DFT results

| compound | symmetry | case | theory | remark | result | experiment |
|---|---|---|---|---|---|---|
| Ti3W | P21/m | - | r2SCAN | - | formation energy 0.04 eV atom⁻¹ | - |
| Cd7Sb2Te4 | C2/c | - | r²SCAN+rVV10 | - | E_hull (compound itself excluded from the hull) 14 meV atom⁻¹ | - |
| orthorhombic WCo2Ir | Cmcm, orthorhombic | - | r2SCAN | - | cell volume per atom 12.6 Å³ per atom | - |
| NaPtAsSeS | P21 | - | rev-vdW-DF2 | - | formation energy -0.60 eV atom⁻¹ | - |
| alpha-Hg | R-3m, rhombohedral | (0001)-oriented surface | r²SCAN+rVV10 | - | vacuum work function 4.67 eV | Hg (solid, R-3m): work function = 4.43 eV (polycrystal, 173 K) |
| rhombohedral KBa7Sb3Te3 | R3, rhombohedral | neutral Te vacancy | r²SCAN+rVV10 | - | change in net magnetic moment per vacancy 0.00 μ_B | - |
| tetragonal Li2ZnSnTe4 | I-4, tetragonal | H interstitial | r²SCAN+rVV10 | may include the filling of a band | E_bind (single H interstitial) -1.28 eV | - |
| hexagonal TiBeP | P6_3/mmc, hexagonal | - | r2SCAN | - | cell volume per atom 12.0 Å³ per atom | - |
| monoclinic LiPtRhO4 | P2_1/m, monoclinic | - | DD-RSH-CAM with spin-orbit coupling | - | calculated energy gap 3.39 eV | - |
| cubic Sr2HfSiO6 | Fm-3m, cubic | - | r2SCAN | - | formation energy -3.38 eV atom⁻¹ | - |
| AlB2-type TaB2 | - | compare: mixture | LDA | - | LDA equilibrium volume 8.85 Å³ per atom; E_form calculated within the LDA -0.719 eV atom⁻¹ | volume = 8.93 Å³/atom (diffraction), formation enthalpy = -209.2 kJ/mol (hexagonal, 298 K) |
| orthorhombic PaGe | Pnma, orthorhombic | - | r2SCAN | - | formation energy -0.44 eV atom⁻¹ | - |
| SrLaPrCo2ThO8 | P4mm | (102) surface | r2SCAN | - | γ_surf 0.91 J m⁻² | - |
| Ti5Pd2C4 | R-3m | - | r2SCAN | - | formation energy -0.87 eV atom⁻¹ | - |
| YCuSn | P63mc | - | r2SCAN | - | formation energy -0.67 eV atom⁻¹ | - |
| rhombohedral K3Pd8Hg | R3m, rhombohedral | - | BEEF-vdW | - | cell volume per atom 21.6 Å³ per atom | - |
| hexagonal EuTl3 | P6_3/mmc, hexagonal | (10-10)-oriented surface | RPBE | on (10−10), nearest to Eu and Tl | final-state energy E_FS for N2 dissociation (adjacent fragments, RPBE) 1.25 eV | - |
| tetragonal AgZn2InS4 | I-4, tetragonal | - | derived from HSE06, and from the study of doping limits (r²SCAN, against HSE06's band edges) | - | Fermi energy range ΔE_F between the two doping limits 1.25 eV | - |
| tetragonal K4PtSn5Ge4 | I4mm, tetragonal | - | r²SCAN+rVV10 | - | formation energy -0.18 eV atom⁻¹ | - |
| trigonal Ta2WC3 | P-3m1, trigonal | - | r2SCAN | - | cell volume per atom 10.8 Å³ per atom | - |
| rhombohedral Zr2Ta4Al7 | R-3m, rhombohedral | - | r2SCAN | - | incompressibility 148 GPa | - |
| Ba2Ag2O5 | P42/m | - | HSE06 | - | calculated energy gap 0.00 eV | - |
| cubic Cs4SnS4 | P-43n, cubic | - | r²SCAN+rVV10 | - | ρ 3.80 g/cm^3; E_hull (compound itself excluded from the hull) -39 meV atom⁻¹; cohesive energy (E_coh) 3.39 eV atom⁻¹ | - |
| hexagonal SrPtC4 | P6/mmm, hexagonal | - | r2SCAN | - | formation energy -0.25 eV atom⁻¹ | - |